KNaV₂O₆ [C2/c] | r2SCAN+U | cell volume per atom: 16 Å³ per atom; vs experiment: volume = 15.07 Å³/atom (296 K, diffraction)
K₂Mo₃S₁₃ [Cm] | r²SCAN | cell volume per atom: 26 Å³ per atom
CoBeAl [I4mm] | r²SCAN | cell volume per atom: 10 Å³ per atom
PbTiF6 [Fm-3m] | r²SCAN | cell volume per atom: 20 Å³ per atom
YCr2Si2 [I4/mmm] | GGA-PBE | cell volume per atom: 16 Å³ per atom
Mg₃O(CN₂)₂ [P-3m1] | r²SCAN | cell volume per atom: 10 Å³ per atom
Ce₃Mn₂N₆ [I4/mmm] | r²SCAN | cell volume per atom: 12 Å³ per atom
BaZnS₂ [P3₁21] | r²SCAN | cell volume per atom: 27 Å³ per atom
MgNiPtO₄ [Imma] | r2SCAN+U | cell volume per atom: 11 Å³ per atom
KLaBiScO₆ [F-43m] | r²SCAN | cell volume per atom: 14 Å³ per atom
Y₃InN₄ [Pm-3m] | r²SCAN | cell volume per atom: 14 Å³ per atom
CsHgSbTe₃ [Cc] | r2SCAN+rVV10 | cell volume per atom: 37 Å³ per atom
CaRu₂Ga₂ [I4/mmm] | r²SCAN | cell volume per atom: 18 Å³ per atom
Rb₂Se₂O₃ [P-3m1] | r²SCAN | cell volume per atom: 24 Å³ per atom
PbF₂ [P6₃mc] | HSE | cell volume per atom: 18 Å³ per atom; vs experiment: PbF2 (Fm-3m): volume = 17.46 Å³/atom (diffraction)
La₂Cd₃Cl₁₂ [P-3], without spin polarization | r2SCAN+rVV10 | cell volume per atom: 24 Å³ per atom
Na3ScO3 [R-3c] | r²SCAN | cell volume per atom: 12 Å³ per atom
RhNbO₄ [C2/m] | r²SCAN | cell volume per atom: 11 Å³ per atom
TaOs [P4/mmm] | GGA-PBE | cell volume per atom: 16 Å³ per atom
BaCu₈P₄ [I4/m] | r²SCAN | cell volume per atom: 15 Å³ per atom; vs experiment: volume = 15.49 Å³/atom (diffraction)
HeSiO2 [P3121] | PBE0 | cell volume per atom: 10 Å³ per atom
CsKCl₂ [R-3m] | GGA-PBE | cell volume per atom: 38 Å³ per atom
LuOF [P4/nmm] | r²SCAN | cell volume per atom: 13 Å³ per atom
LiFeF6 [R-3] | r2SCAN+U | cell volume per atom: 11 Å³ per atom
Fe₂F₅·2H₂O [Imma] | r2SCAN+U | cell volume per atom: 10 Å³ per atom; vs experiment: volume = 10.37 Å³/atom (diffraction)
baddeleyite-type HfO₂ | r²SCAN | cell volume per atom: 12 Å³ per atom; vs experiment: volume = 11.53 Å³/atom (diffraction)
CdNi₄Mn₇F₂₄ [Cmm2] | r2SCAN+U | cell volume per atom: 13 Å³ per atom
CsCoCl₃ [P6₃/mmc] | r2SCAN+U+rVV10 | cell volume per atom: 26 Å³ per atom; vs experiment: volume = 27.09 Å³/atom (diffraction)
Ba₂Pd₃O₄Cl₂ [C2/m], without spin polarization | r2SCAN+rVV10 | cell volume per atom: 20 Å³ per atom
SrMnO2 [Pnma] | r2SCAN+U | cell volume per atom: 14 Å³ per atom
SrCu₂O₂ [I4₁/amd] | GGA-PBE | cell volume per atom: 15 Å³ per atom
Ba₃Pb₃V₄O₁₆ [P1] | r²SCAN | cell volume per atom: 16 Å³ per atom